HfGeS (P4/nmm): calculated and measured properties

### Lattice constant c
| source | value | notes |
|---|---|---|
| r2SCAN | 7.965 Å | calculated |
| PBEsol | 7.874 Å | calculated |
| lab | 7.94 Å | - |